{"formula": "cubic Hf3NbO8", "sg": "Pm-3m", "case": "biaxial ε∥ = +1.5%, (001) plane", "xc": "DFT-PBEsol", "theoretical energy gap [eV]": 0.00}
{"formula": "TaZn2", "sg": "Fd-3m", "case": "+1% uniaxial strain along [111]", "xc": "DFT-PBEsol", "Fermi-level density of states [states/eV per atom]": 0.370, "elastic strain energy [meV per atom]": 1.130, "longitudinal stress in uniaxial tension (+) or compression (−) [GPa]": 2.505}
{"formula": "trigonal ordered In0.5Ga0.5N", "sg": "P3m1", "xc": "PBE0", "theoretical energy gap [eV]": 1.92, "lab value": "In0.5Ga0.5N (alloy, wurtzite, P63mc): band gap = 1.75 eV (film, 295 K, optical absorption)"}
{"formula": "tetragonal Al7Cu2Ru5", "sg": "P4/mmm", "case": "(001) biaxial strain, ε∥ = +2.4%, ε⊥ = 0", "xc": "DFT-r2SCAN", "avg. in-plane stress (+ = tension) [GPa]": 9.638}
{"formula": "Mg2SSe6Si", "case": "2D sheet", "xc": "DFT-PBE", "a-axis length [angstrom]": 6.757, "mean nearest-neighbour distance [angstrom]": 2.410, "distance between the outermost atomic planes [angstrom]": 3.593, "shortest Si–X distance (X in the first shell) [angstrom]": 2.187, "maximum first-shell Si–neighbour separation r_max [angstrom]": 2.294}
{"formula": "tetragonal CCd2Mn6N", "sg": "P4/mmm", "xc": "DFT-PBE", "ΔEf [eV atom⁻¹]": -0.02}
{"formula": "Bi3I3Pt4Tl2", "case": "2D sheet", "xc": "vdW-DF-cx", "remark": "doubtful", "E_vac − E_VBM [eV]": 4.93}
{"formula": "rhombohedral AlCuO6Ti2", "sg": "R3", "case": "biaxial ε∥ = +1.2%, (0001) plane", "xc": "DFT-r2SCAN", "remark": "without LO-TO splitting", "highest Γ-point phonon frequency [cm-1]": 711}
{"formula": "cubic O3SnSr", "sg": "Pm-3m", "xc": "r2SCAN0", "theoretical energy gap [eV]": 3.91, "lab value": "O3SnSr (Pnma): band gap = 4.1 eV"}
{"formula": "orthorhombic Os2ReSi2Y", "sg": "Cmmm", "xc": "PET-OMat-S (machine-learned potential)", "ΔEf [eV atom⁻¹]": -0.38}
{"formula": "open-framework Si (Si24)", "sg": "Cmcm", "case": "-3.6% uniaxial strain along [010], other dimensions held", "xc": "DFT-PBEsol", "remark": "doubtful: the gap is so narrow that the bands may be inverted", "conduction-band effective mass [m₀]": 0.33, "lab value": "unstrained Si (phase not stated): electron mass = 0.19 m_e (lowest value of the anisotropic mass)"}
{"formula": "Ti2GeO6", "sg": "C222", "case": "+2.4% uniaxial strain along [100], other dimensions held", "xc": "DFT (LDA)", "theoretical energy gap [eV]": 3.62}